Relaxed structures from a DFT study of Ba on Bi's site in Bi2Te3 (R-3m)

They can include metastable forms and reference structures, such as a clean host or a free molecule. Learned potentials proposed many of the starting structures, and made any amorphous part.

A periodic cell (BaBi19Te30, charge -1), relaxed in r2SCAN+rVV10:
50
Lattice="-10.9873 3.8061 0 -2.1975 6.3435 -10.4599 -2.1975 -8.8809 -10.4599" pbc="T T T"
Bi -13.186 -0.023 -18.893
Bi -8.835 -0.032 -18.863
Te -13.239 2.468 -17.182
Te -11.047 -1.364 -17.148
Te -6.635 -1.308 -17.119
Te -9.031 2.33 -17.077
Te -13.183 -2.493 -14.266
Te -8.78 -2.491 -14.294
Te -4.377 -2.475 -14.263
Te -6.565 1.311 -14.31
Te -11.053 1.286 -14.218
Te -13.093 5.105 -14.194
Bi -8.813 0.028 -12.572
Bi -10.994 -3.78 -12.534
Bi -6.585 -3.78 -12.524
Bi -13.192 0.009 -12.506
Bi -4.387 0.024 -12.515
Bi -10.932 3.848 -12.489
Bi -6.575 3.821 -12.537
Bi -13.184 7.632 -12.526
Te -8.794 -5.054 -10.477
Te -4.452 -5.142 -10.516
Te -11.001 -1.255 -10.488
Te -6.667 -1.201 -10.543
Te -8.744 2.515 -10.456
Te -4.382 2.544 -10.455
Te -13.09 2.641 -10.515
Te -6.605 6.305 -10.488
Te -10.975 6.358 -10.494
Bi -2.199 -6.357 -8.409
Bi -8.793 -2.584 -8.406
Ba -4.391 -2.52 -8.38
Bi -10.966 1.204 -8.371
Bi -8.823 5.024 -8.434
Bi -4.402 5.078 -8.419
Bi -6.548 1.271 -8.342
Bi -2.222 1.277 -8.331
Te -6.631 3.791 -6.664
Te -2.196 3.835 -6.66
Te -1.999 -4.012 -6.563
Te -8.76 -0.068 -6.638
Te -11.013 3.729 -6.641
Te -4.383 0.216 -6.452
Te -2.182 -1.236 -3.864
Te -6.533 -1.179 -3.811
Te -8.766 2.593 -3.817
Te -4.369 2.628 -3.83
Bi -6.579 1.299 -2.073
Bi -2.218 1.281 -2.093
Te -0.011 -0.002 -0.037

A periodic cell (BaBi19Te30, charge +1), relaxed in r2SCAN+rVV10:
50
Lattice="-10.9873 3.8061 0 -2.1975 6.3435 -10.4599 -2.1975 -8.8809 -10.4599" pbc="T T T"
Bi -13.113 0.038 -18.865
Bi -8.807 -0.015 -18.899
Te -13.244 2.498 -17.155
Te -11.025 -1.352 -17.143
Te -6.62 -1.318 -17.147
Te -9.038 2.312 -17.078
Te -13.184 -2.528 -14.274
Te -8.775 -2.503 -14.306
Te -4.386 -2.506 -14.293
Te -11.093 1.263 -14.26
Te -6.567 1.305 -14.333
Te -8.789 5.032 -14.233
Te -13.079 5.076 -14.22
Bi -10.98 -3.806 -12.561
Bi -8.854 0.047 -12.618
Bi -4.37 0.035 -12.571
Bi -6.589 -3.597 -12.464
Bi -13.21 -0.022 -12.499
Bi -11.019 3.765 -12.478
Bi -6.575 3.777 -12.493
Bi -13.177 7.6 -12.495
Te -6.649 -1.298 -10.63
Te -8.774 -5.08 -10.514
Te -11.001 -1.281 -10.513
Te -4.383 2.48 -10.464
Te -13.143 2.565 -10.49
Te -10.982 6.323 -10.455
Te -6.601 6.277 -10.496
Te -4.447 -5.038 -10.43
Te -8.714 2.436 -10.423
Bi -4.381 5.116 -8.461
Bi -2.216 -6.309 -8.428
Bi -8.82 -2.629 -8.428
Bi -10.99 1.181 -8.398
Bi -8.824 5.07 -8.43
Bi -6.628 1.428 -8.307
Bi -2.111 1.366 -8.343
Ba -4.427 -2.316 -8.191
Te -8.753 -0.083 -6.677
Te -10.977 3.721 -6.66
Te -2.148 3.871 -6.694
Te -2.025 -3.985 -6.561
Te -6.649 3.854 -6.644
Te -4.36 0.559 -6.147
Te -4.382 2.365 -4.042
Te -2.143 -1.263 -3.77
Te -8.793 2.53 -3.825
Bi -6.639 1.172 -2.102
Bi -2.137 1.232 -2.027
Te -0.012 0.004 -0.05

A periodic cell (BaBi37Te57, charge -1), relaxed in r2SCAN+rVV10:
95
Lattice="-4.3949 10.1496 -10.4599 -15.3822 3.8061 0 -4.3949 12.687 10.4599" pbc="T T T"
Bi -13.198 12.671 -8.459
Bi -8.809 12.695 -8.452
Bi -17.596 12.677 -8.444
Te -6.601 11.417 -6.751
Te -17.595 15.211 -6.75
Te -13.227 15.174 -6.761
Te -4.398 7.612 -6.741
Te -15.383 11.424 -6.743
Te -10.988 11.43 -6.745
Te -8.793 15.214 -6.724
Te -11.028 13.99 -3.762
Te -13.199 17.765 -3.77
Te -10.985 6.363 -3.733
Te -6.6 6.362 -3.737
Te -17.575 10.182 -3.721
Te -13.197 10.178 -3.719
Te -8.796 10.164 -3.739
Te -4.402 10.177 -3.713
Te -15.394 13.972 -3.705
Te -6.58 13.982 -3.733
Te -17.572 17.769 -3.699
Te -8.768 17.77 -3.736
Bi -4.388 5.071 -2.061
Bi -8.801 12.721 -2.068
Bi -13.168 20.293 -2.054
Bi -13.176 5.089 -2.046
Bi -8.775 5.081 -2.038
Bi -15.38 8.908 -2.003
Bi -10.981 8.905 -2.035
Bi -6.585 8.905 -2.021
Bi -17.572 12.712 -2.011
Bi -13.166 12.715 -2.019
Bi -19.763 16.514 -2.014
Bi -15.351 16.512 -2.004
Bi -10.986 16.507 -2.047
Bi -6.572 16.5 -2.016
Bi -17.542 20.299 -1.992
Bi -8.777 20.304 -2.043
Te -4.414 7.519 -0.057
Te -6.686 11.475 -0.065
Te -10.995 3.803 -0.019
Te -6.598 3.798 -0.023
Te -2.206 3.799 -0.018
Te -13.189 7.614 -0.015
Te -8.797 7.606 -0.007
Te -10.98 11.417 -0.012
Te -15.393 11.453 0.01
Te -13.147 15.228 0.005
Te -8.789 15.248 -0.023
Te -17.503 15.284 -0.023
Te -19.766 19.031 0.023
Te -10.987 19.039 -0.013
Te -15.335 19.051 0.018
Te -21.966 22.84 -0.004
Te -17.571 22.832 -0.007
Te -13.168 22.839 -0.022
Bi -15.402 6.319 1.999
Bi -11.014 6.325 2.003
Bi -13.198 10.142 2
Bi -10.961 13.943 2.009
Bi -13.2 17.737 2.02
Bi -8.815 17.762 2.013
Bi -19.78 21.573 2.028
Bi -15.374 21.578 2.013
Bi -11.002 21.558 2.016
Bi -6.637 6.347 2.074
Bi -17.565 10.148 2.063
Bi -8.794 10.1 2.072
Ba -4.403 10.156 2.072
Bi -15.375 13.908 2.089
Bi -6.571 13.983 2.088
Bi -17.604 17.791 2.1
Te -15.363 8.823 3.7
Te -11.033 8.864 3.698
Te -13.12 12.67 3.719
Te -8.774 12.662 3.739
Te -10.97 16.474 3.721
Te -6.613 16.542 3.729
Te -13.178 20.289 3.716
Te -17.543 20.355 3.735
Te -15.368 16.488 3.751
Te -6.815 8.726 3.895
Te -17.33 12.524 3.868
Te -19.765 16.79 3.89
Te -10.986 11.415 6.731
Te -6.57 11.427 6.716
Te -17.571 15.23 6.715
Te -13.179 15.225 6.725
Te -8.787 15.201 6.699
Te -19.775 19.104 6.75
Te -15.325 11.394 6.774
Bi -15.364 13.953 8.424
Bi -10.963 13.966 8.418
Bi -6.582 13.974 8.421
Te -4.391 12.673 10.437

A periodic cell (BaBi37Te57, charge -1), relaxed in r2SCAN+rVV10:
95
Lattice="-4.3949 10.1496 -10.4599 -15.3822 3.8061 0 -4.3949 12.687 10.4599" pbc="T T T"
Bi -17.59 12.686 -8.432
Bi -13.191 12.682 -8.439
Bi -8.8 12.702 -8.439
Te -4.403 7.621 -6.711
Te -15.388 11.435 -6.707
Te -10.988 11.44 -6.713
Te -6.604 11.423 -6.719
Te -17.597 15.22 -6.71
Te -13.229 15.187 -6.71
Te -8.8 15.23 -6.694
Te -10.982 6.353 -3.77
Te -6.594 6.354 -3.773
Te -17.573 10.176 -3.754
Te -13.19 10.169 -3.752
Te -8.791 10.156 -3.771
Te -11.02 13.977 -3.789
Te -6.574 13.961 -3.767
Te -8.768 17.754 -3.777
Te -4.397 10.162 -3.747
Te -15.395 13.964 -3.746
Te -17.572 17.756 -3.737
Te -13.203 17.75 -3.741
Bi -13.182 5.083 -2.061
Bi -8.782 5.079 -2.054
Bi -4.394 5.072 -2.068
Bi -8.798 12.709 -2.071
Bi -13.18 20.287 -2.055
Bi -8.789 20.295 -2.068
Bi -15.385 8.908 -2.012
Bi -10.986 8.898 -2.05
Bi -6.591 8.897 -2.031
Bi -17.579 12.709 -2.02
Bi -13.175 12.706 -2.035
Bi -19.767 16.5 -2.022
Bi -15.361 16.502 -2.018
Bi -10.988 16.49 -2.048
Bi -6.579 16.493 -2.042
Bi -17.55 20.289 -2.007
Te -4.414 7.523 -0.057
Te -6.682 11.469 -0.058
Te -10.991 3.805 -0.019
Te -6.599 3.789 -0.031
Te -2.203 3.797 -0.017
Te -13.185 7.614 -0.01
Te -8.8 7.605 -0.007
Te -10.994 11.426 -0.019
Te -15.392 11.455 0.017
Te -13.154 15.234 0.004
Te -8.781 15.244 -0.024
Te -17.514 15.276 -0.026
Te -19.77 19.034 0.02
Te -15.338 19.041 0.019
Te -10.983 19.037 -0.013
Te -21.965 22.839 -0.011
Te -17.568 22.834 -0.008
Te -13.167 22.848 -0.021
Bi -15.394 6.326 2.016
Bi -11.005 6.332 2.027
Bi -13.185 10.148 2.022
Bi -10.953 13.95 2.025
Bi -13.193 17.749 2.037
Bi -8.806 17.769 2.022
Bi -19.775 21.587 2.037
Bi -15.365 21.582 2.028
Bi -10.995 21.564 2.024
Bi -6.636 6.346 2.078
Bi -8.799 10.108 2.081
Bi -17.553 10.161 2.084
Ba -4.401 10.154 2.094
Bi -15.366 13.921 2.099
Bi -6.565 13.99 2.095
Bi -17.597 17.798 2.102
Te -15.363 8.836 3.742
Te -11.035 8.869 3.75
Te -13.117 12.684 3.754
Te -8.774 12.67 3.769
Te -15.376 16.499 3.784
Te -10.973 16.487 3.755
Te -6.613 16.55 3.756
Te -13.178 20.304 3.754
Te -17.547 20.367 3.762
Te -6.842 8.726 3.88
Te -17.335 12.55 3.901
Te -19.77 16.784 3.9
Te -15.315 11.383 6.733
Te -10.983 11.398 6.699
Te -6.574 11.412 6.677
Te -17.567 15.222 6.678
Te -13.171 15.221 6.688
Te -8.781 15.199 6.667
Te -19.768 19.106 6.726
Bi -15.367 13.947 8.404
Bi -10.967 13.961 8.402
Bi -6.587 13.969 8.402
Te -4.39 12.674 10.434

A periodic cell (BaBi19Te30, charge +1), relaxed in HSE06:
50
Lattice="-10.9873 3.8061 0 -2.1975 6.3435 -10.4599 -2.1975 -8.8809 -10.4599" pbc="T T T"
Bi -13.103 0.039 -18.865
Bi -8.811 -0.015 -18.905
Te -11.03 -1.354 -17.171
Te -6.625 -1.312 -17.171
Te -13.248 2.487 -17.178
Te -9.063 2.299 -17.104
Te -8.774 -2.489 -14.284
Te -4.378 -2.49 -14.265
Te -6.558 1.302 -14.304
Te -13.18 -2.53 -14.243
Te -11.097 1.254 -14.227
Te -8.797 5.021 -14.206
Te -13.08 5.074 -14.196
Bi -10.969 -3.801 -12.559
Bi -8.854 0.048 -12.615
Bi -4.363 0.039 -12.561
Bi -13.214 -0.021 -12.483
Bi -11.038 3.757 -12.478
Bi -6.571 3.78 -12.487
Bi -13.189 7.606 -12.499
Bi -6.58 -3.561 -12.441
Te -6.647 -1.306 -10.625
Te -8.776 -5.077 -10.516
Te -11.005 -1.275 -10.514
Te -4.38 2.49 -10.462
Te -13.148 2.563 -10.479
Te -10.983 6.324 -10.461
Te -6.602 6.278 -10.501
Te -4.45 -5.052 -10.429
Te -8.706 2.439 -10.42
Bi -4.38 5.126 -8.474
Bi -2.212 -6.307 -8.428
Bi -8.831 -2.64 -8.427
Bi -10.987 1.183 -8.395
Bi -8.82 5.075 -8.437
Bi -2.092 1.404 -8.339
Bi -6.651 1.464 -8.31
Ba -4.42 -2.359 -8.183
Te -8.75 -0.078 -6.703
Te -10.968 3.733 -6.683
Te -6.653 3.865 -6.662
Te -2.142 3.891 -6.716
Te -1.995 -4.008 -6.576
Te -4.357 0.562 -6.16
Te -4.393 2.301 -4.074
Te -2.143 -1.259 -3.758
Te -8.8 2.532 -3.803
Bi -6.652 1.156 -2.116
Bi -2.121 1.21 -2.027
Te -0.019 0 -0.062

A periodic cell (BaBi19Te30, charge -1), relaxed in HSE06:
50
Lattice="-10.9873 3.8061 0 -2.1975 6.3435 -10.4599 -2.1975 -8.8809 -10.4599" pbc="T T T"
Bi -13.19 -0.018 -18.901
Bi -8.845 -0.031 -18.867
Te -11.055 -1.36 -17.176
Te -6.63 -1.3 -17.155
Te -13.227 2.474 -17.197
Te -9.059 2.326 -17.089
Te -8.79 -2.493 -14.263
Te -6.566 1.308 -14.276
Te -13.182 -2.489 -14.24
Te -4.379 -2.478 -14.229
Te -11.057 1.284 -14.198
Te -13.1 5.096 -14.177
Bi -8.813 0.027 -12.562
Bi -10.999 -3.782 -12.529
Bi -6.587 -3.77 -12.509
Bi -13.189 0.012 -12.496
Bi -4.386 0.022 -12.503
Bi -10.941 3.847 -12.479
Bi -6.58 3.822 -12.525
Bi -13.183 7.629 -12.517
Te -4.457 -5.15 -10.514
Te -8.798 -5.054 -10.485
Te -11.002 -1.258 -10.491
Te -6.662 -1.201 -10.532
Te -8.746 2.516 -10.462
Te -4.38 2.547 -10.456
Te -13.09 2.632 -10.507
Te -6.605 6.306 -10.494
Te -10.97 6.356 -10.5
Bi -2.185 -6.356 -8.41
Bi -8.794 -2.59 -8.415
Ba -4.393 -2.53 -8.381
Bi -10.956 1.199 -8.378
Bi -8.821 5.023 -8.448
Bi -4.4 5.081 -8.432
Bi -6.545 1.282 -8.349
Bi -2.218 1.28 -8.343
Te -8.75 -0.064 -6.674
Te -11.006 3.737 -6.675
Te -6.63 3.802 -6.695
Te -2.199 3.837 -6.692
Te -1.965 -4.017 -6.587
Te -4.375 0.248 -6.495
Te -2.18 -1.253 -3.828
Te -6.532 -1.196 -3.79
Te -8.768 2.586 -3.789
Te -4.375 2.637 -3.787
Bi -6.583 1.291 -2.069
Bi -2.218 1.281 -2.089
Te -0.015 -0.004 -0.042

A periodic cell (BaBi19Te30, net moment 1 μB), relaxed in HSE06:
50
Lattice="-10.9873 3.8061 0 -2.1975 6.3435 -10.4599 -2.1975 -8.8809 -10.4599" pbc="T T T"
Bi -13.181 -0.015 -18.885
Bi -8.835 -0.033 -18.863
Te -11.048 -1.353 -17.165
Te -6.616 -1.297 -17.153
Te -13.208 2.469 -17.177
Te -9.047 2.321 -17.077
Te -13.203 -2.495 -14.256
Te -8.807 -2.497 -14.269
Te -6.581 1.294 -14.278
Te -4.391 -2.485 -14.234
Te -11.058 1.273 -14.205
Te -13.12 5.097 -14.189
Bi -8.817 0.012 -12.558
Bi -11.017 -3.787 -12.539
Bi -6.61 -3.773 -12.517
Bi -13.203 0 -12.507
Bi -4.395 0.023 -12.508
Bi -10.947 3.84 -12.476
Bi -6.592 3.815 -12.526
Bi -13.199 7.628 -12.514
Te -4.453 -5.155 -10.515
Te -8.804 -5.048 -10.483
Te -11.003 -1.259 -10.484
Te -6.666 -1.194 -10.519
Te -8.752 2.522 -10.46
Te -4.377 2.542 -10.454
Te -13.094 2.631 -10.507
Te -10.967 6.345 -10.498
Te -6.608 6.301 -10.497
Bi -2.165 -6.361 -8.398
Bi -8.778 -2.587 -8.408
Ba -4.381 -2.54 -8.373
Bi -10.941 1.2 -8.381
Bi -8.814 5.029 -8.435
Bi -4.392 5.085 -8.433
Bi -6.522 1.295 -8.32
Bi -2.201 1.278 -8.324
Te -8.735 -0.057 -6.666
Te -10.99 3.735 -6.662
Te -6.617 3.816 -6.676
Te -2.195 3.844 -6.683
Te -1.936 -4.019 -6.564
Te -4.358 0.251 -6.48
Te -2.191 -1.255 -3.824
Te -6.549 -1.2 -3.79
Te -8.785 2.582 -3.793
Te -4.398 2.634 -3.799
Bi -6.599 1.288 -2.07
Bi -2.241 1.285 -2.094
Te -0.021 0.003 -0.037

A periodic cell (BaBi19Te30, charge +1), relaxed in DD-RSH-CAM:
50
Lattice="-10.9873 3.8061 0 -2.1975 6.3435 -10.4599 -2.1975 -8.8809 -10.4599" pbc="T T T"
Bi -13.116 0.037 -18.855
Bi -8.806 -0.018 -18.895
Te -13.247 2.492 -17.159
Te -11.026 -1.353 -17.15
Te -6.627 -1.32 -17.142
Te -9.05 2.297 -17.084
Te -13.18 -2.532 -14.269
Te -8.771 -2.495 -14.311
Te -4.378 -2.501 -14.294
Te -11.095 1.26 -14.255
Te -6.559 1.307 -14.333
Te -8.786 5.042 -14.222
Te -13.079 5.084 -14.218
Bi -10.973 -3.804 -12.568
Bi -8.855 0.048 -12.629
Bi -4.365 0.034 -12.576
Bi -6.585 -3.584 -12.463
Bi -13.21 -0.024 -12.502
Bi -11.024 3.763 -12.49
Bi -6.57 3.779 -12.499
Bi -13.188 7.608 -12.509
Te -6.652 -1.298 -10.633
Te -8.776 -5.078 -10.512
Te -11.002 -1.277 -10.512
Te -4.382 2.482 -10.463
Te -13.142 2.566 -10.49
Te -10.98 6.325 -10.458
Te -6.603 6.279 -10.498
Te -4.447 -5.043 -10.428
Te -8.714 2.435 -10.423
Bi -4.381 5.119 -8.458
Bi -2.218 -6.312 -8.42
Bi -8.822 -2.633 -8.421
Bi -10.994 1.184 -8.387
Bi -8.814 5.065 -8.42
Bi -6.638 1.44 -8.3
Bi -2.104 1.377 -8.334
Ba -4.426 -2.336 -8.184
Te -8.757 -0.087 -6.68
Te -10.97 3.723 -6.658
Te -2.155 3.872 -6.689
Te -2.014 -4.004 -6.551
Te -6.638 3.848 -6.631
Te -4.359 0.556 -6.143
Te -4.383 2.347 -4.062
Te -2.153 -1.239 -3.777
Te -8.799 2.535 -3.83
Bi -6.644 1.176 -2.114
Bi -2.131 1.229 -2.031
Te -0.013 0.002 -0.054

A periodic cell (BaBi19Te30, charge -1), relaxed in DD-RSH-CAM:
50
Lattice="-10.9873 3.8061 0 -2.1975 6.3435 -10.4599 -2.1975 -8.8809 -10.4599" pbc="T T T"
Bi -13.186 -0.023 -18.893
Bi -8.835 -0.032 -18.863
Te -13.239 2.468 -17.182
Te -11.047 -1.364 -17.148
Te -6.635 -1.308 -17.119
Te -9.031 2.33 -17.077
Te -13.183 -2.493 -14.266
Te -8.78 -2.491 -14.294
Te -4.377 -2.475 -14.263
Te -6.565 1.311 -14.31
Te -11.053 1.286 -14.218
Te -13.093 5.105 -14.194
Bi -8.813 0.028 -12.572
Bi -10.994 -3.78 -12.534
Bi -6.585 -3.78 -12.524
Bi -13.192 0.009 -12.506
Bi -4.387 0.024 -12.515
Bi -10.932 3.848 -12.489
Bi -6.575 3.821 -12.537
Bi -13.184 7.632 -12.526
Te -8.794 -5.054 -10.477
Te -4.452 -5.142 -10.516
Te -11.001 -1.255 -10.488
Te -6.667 -1.201 -10.543
Te -8.744 2.515 -10.456
Te -4.382 2.544 -10.455
Te -13.09 2.641 -10.515
Te -6.605 6.305 -10.488
Te -10.975 6.358 -10.494
Bi -2.199 -6.357 -8.409
Bi -8.793 -2.584 -8.406
Ba -4.391 -2.52 -8.38
Bi -10.966 1.204 -8.371
Bi -8.823 5.024 -8.434
Bi -4.402 5.078 -8.419
Bi -6.548 1.271 -8.342
Bi -2.222 1.277 -8.331
Te -6.631 3.791 -6.664
Te -2.196 3.835 -6.66
Te -1.999 -4.012 -6.563
Te -8.76 -0.068 -6.638
Te -11.013 3.729 -6.641
Te -4.383 0.216 -6.452
Te -2.182 -1.236 -3.864
Te -6.533 -1.179 -3.811
Te -8.766 2.593 -3.817
Te -4.369 2.628 -3.83
Bi -6.579 1.299 -2.073
Bi -2.218 1.281 -2.093
Te -0.011 -0.002 -0.037

A periodic cell (BaBi19Te30, net moment 1 μB), relaxed in DD-RSH-CAM:
50
Lattice="-10.9873 3.8061 0 -2.1975 6.3435 -10.4599 -2.1975 -8.8809 -10.4599" pbc="T T T"
Bi -13.182 -0.016 -18.875
Bi -8.834 -0.034 -18.856
Te -13.212 2.466 -17.154
Te -11.048 -1.356 -17.139
Te -6.62 -1.303 -17.123
Te -9.028 2.327 -17.062
Te -13.201 -2.495 -14.283
Te -8.801 -2.492 -14.297
Te -4.389 -2.482 -14.262
Te -6.578 1.297 -14.307
Te -11.056 1.274 -14.223
Te -13.112 5.101 -14.21
Bi -8.814 0.012 -12.567
Bi -11.014 -3.787 -12.549
Bi -6.608 -3.776 -12.529
Bi -13.203 -0.002 -12.517
Bi -4.393 0.024 -12.519
Bi -10.941 3.839 -12.482
Bi -6.59 3.813 -12.537
Bi -13.196 7.629 -12.523
Te -4.452 -5.148 -10.514
Te -8.804 -5.047 -10.482
Te -11.003 -1.259 -10.483
Te -6.663 -1.197 -10.522
Te -8.75 2.521 -10.455
Te -4.377 2.541 -10.453
Te -13.096 2.631 -10.508
Te -10.969 6.345 -10.496
Te -6.609 6.302 -10.496
Bi -2.172 -6.361 -8.391
Bi -8.777 -2.583 -8.4
Ba -4.383 -2.537 -8.369
Bi -10.946 1.202 -8.372
Bi -8.816 5.03 -8.425
Bi -4.396 5.085 -8.423
Bi -6.523 1.29 -8.309
Bi -2.203 1.275 -8.312
Te -2.2 3.842 -6.656
Te -8.74 -0.061 -6.637
Te -10.991 3.73 -6.634
Te -6.621 3.809 -6.649
Te -1.963 -4.013 -6.544
Te -4.361 0.227 -6.451
Te -6.548 -1.194 -3.814
Te -2.19 -1.247 -3.85
Te -8.781 2.585 -3.82
Te -4.395 2.633 -3.831
Bi -6.596 1.291 -2.078
Bi -2.239 1.288 -2.102
Te -0.022 0.006 -0.036
